Calculated properties

[r2SCAN] intermetallic Ni4AgPdSn8 in #12: cell volume per atom = 19 Å³/atom
[SevenNet-0 (machine-learned potential)] intermetallic TaW6Mo in #123: cell volume per atom = 16 Å³/atom
[r2SCAN] Al3O7Sb in #160: cell volume per atom = 11 Å³/atom
[HSEsol] LiO2 (lithium oxide) in #136: cell volume per atom = 9 Å³/atom; vs experimental value: LiO2 (Fm-3m): volume = 8.59 Å³/atom (diffraction)